Simulation summary

Calculations on Sr2AuN (R3m) with PET-OMat-S (machine-learned potential) (remark: without LO-TO splitting) yield an ω$_{max}$(Γ) of 347 cm⁻¹. Calculations on a (101) slab of tetragonal Nb$_{5}$IrRh$_{4}$ (P4/mmm, tetragonal) (t$_{film}$ = 5.6 Å) with DFT (r2SCAN) yield a work function Φ of 4.01 eV. Calculations on a sheet of CuGeO3 (C2/m) (1 layer) with PBEsol+DMFT (remark: not the ground state) yield a maximum PM-phase persistent d-shell moment of 0.868 Bohr magnetons and a maximum short-time (τ = 0) d-shell moment of 0.946 Bohr magnetons. With DFT (r2SCAN), we obtain for a neutral Sc-on-Te antisite in Sc2SbTe (R3m) (28-atom cell) an average outward movement of the atoms coordinating the defect site of 0.188 Å and a largest host-atom relaxation distance of 0.387 Å. Calculations on monoclinic Hf$_{2}$Sn$_{2}$S$_{5}$Se$_{3}$ (Pm, monoclinic) with PET-MAD-S 1.6+D3(BJ) (machine-learned potential) yield a G$_{H}$ of 19.96 GPa, a modulus of elasticity (Hill average) of 50.20 GPa and a Hill-averaged Poisson ratio of 0.257. With DFT (r2SCAN), we obtain for a V$_{\mathrm{Au}}^{0}$ center in tetragonal AuAlS$_{2}$ (P4$_{2}$/m, tetragonal) (32-atom supercell) an average outward movement of the atoms coordinating the defect site of -0.287 Å and a largest host-atom relaxation distance of 0.287 Å. Calculations on rhombohedral Cd$_{4}$HgS$_{2}$Se$_{3}$ (R3m, rhombohedral) with Stillinger-Weber (force field) yield an atomic volume of 26.6 Å3/atom. Calculations on a (10-10) slab of rhombohedral KYTe$_{2}$ (R-3m, rhombohedral) (t$_{film}$ = 5.1 Å) with hybrid DFT (HSE06) yield a calculated band gap of 1.38 eV. With HSEsol, we obtain for a 2D sheet of monoclinic HfSSe (P2$_{1}$/m, monoclinic) (thickness of 2 layers) a fraction of incident light absorbed by the unsupported film at 589 nm of 1.282 % and a fraction of incident light absorbed by the unsupported film at 193 nm of 24.77 %. With DFT (r2SCAN), we obtain for a (100) slab of HfAu$_{4}$Ga (approximately 7 Å in thickness, {110}-oriented in the parent tetragonal frame, palladium in place of the outermost gold) a density of states within about 0.2 eV of the Fermi energy of 0.442 states/eV per atom. Calculations on a V$_{\mathrm{Ir}}^{0}$ center in tetragonal RuIrCu$_{2}$Al$_{8}$ (P422, tetragonal) (48-atom supercell) with hybrid DFT (HSE06) yield a density of states within about 0.4 eV of the Fermi energy of 0.334 states/eV per atom. Calculations on Si substituting for Al in BaZn3Al4 (P4/mmm) (1 in 16) with optB88-vdW yield a density of states within about 0.4 eV of the Fermi energy of 0.338 states/eV per atom. With HISS, we obtain for a (11-20) slab of hexagonal NaO (P6$_{3}$/mmc, hexagonal) (t$_{film}$ = 7.4 Å) a calculated direct band gap of 3.619 eV. With MACE-MPA-0 (machine-learned potential), we obtain for a Sc$_{\mathrm{Zr}}$ center in tetragonal ZrTiZnGa (I-4m2, tetragonal) (1 out of 8) an energy of substitution of -0.04 eV. With SOGGA11, we obtain for a Ta$_{\mathrm{Ga}}$ center in zinc-blende GaAs (1 out of 16) (remark: doubtful: it includes the strain energy of another functional's geometry) an energy of substitution of 1.91 eV. With vdW-DF3-opt1, we obtain for a (101) slab of tetragonal ZrNbN (P4/nmm, tetragonal) (t$_{film}$ = 9.1 Å) a calculated band gap of 0.00 eV. With hybrid DFT (HSE06), we obtain for a (001) slab of tetragonal Ta$_{6}$Mo (I4/mmm, tetragonal) (t$_{film}$ = 11.5 Å) a work function Φ of 3.83 eV. Calculations on the (001) surface of Sc3Se2S (Immm) (5.7 Å film) with DFT (LDA) yield a density of states within about 0.2 eV of the Fermi energy of 0.609 states/eV per atom. Calculations on I substituting for Cl (site 1 of 2) in Ag2PbSnCl6 (R3) (1 in 24) with optB86b-vdW (remark: doubtful: it includes the strain energy of another functional's geometry) yield an energy of substitution of 0.57 eV. Calculations on a P$_{\mathrm{S}}$ center in orthorhombic Ti$_{3}$S (Cmcm, orthorhombic) (1 out of 6) with r²SCAN+D3(BJ)-ATM yield an energy of substitution of 0.16 eV. With DFT-PBEsol, we obtain for orthorhombic Hf$_{3}$Zr$_{2}$Mn (Cmmm, orthorhombic) a density of states within about 0.2 eV of the Fermi energy of 0.686 states/eV per atom. With PET-OMat-S (machine-learned potential), we obtain for Au substituting for Ni (next to 9 Ni and 3 Pt) in Pt3Ni5 (C2/m) (1 in 15) an energy of substitution of 0.29 eV. Calculations on a (11-20) slab of hexagonal KCuTe (P-6m2, hexagonal) (t$_{film}$ = 6.6 Å) with HISS yield a conduction band minimum below the vacuum level of 2.20 eV. Calculations on a Re$_{\mathrm{Ta}}$ center in orthorhombic SrTa$_{2}$O$_{6}$ (Pnma, orthorhombic) (1 out of 8) with hybrid DFT (HSE06) yield a calculated widest band gap in the vicinity of the Fermi level of 1.842 eV, a calculated E$_{gap}$ (HOMO-LUMO) of 1.444 eV and a net spin magnetic moment per cell of 2 Bohr magnetons. Experiment gives undoped SrTa2O6 (Pnma) a band gap of 4.4 eV (powder, diffuse-reflection absorption spectroscopy).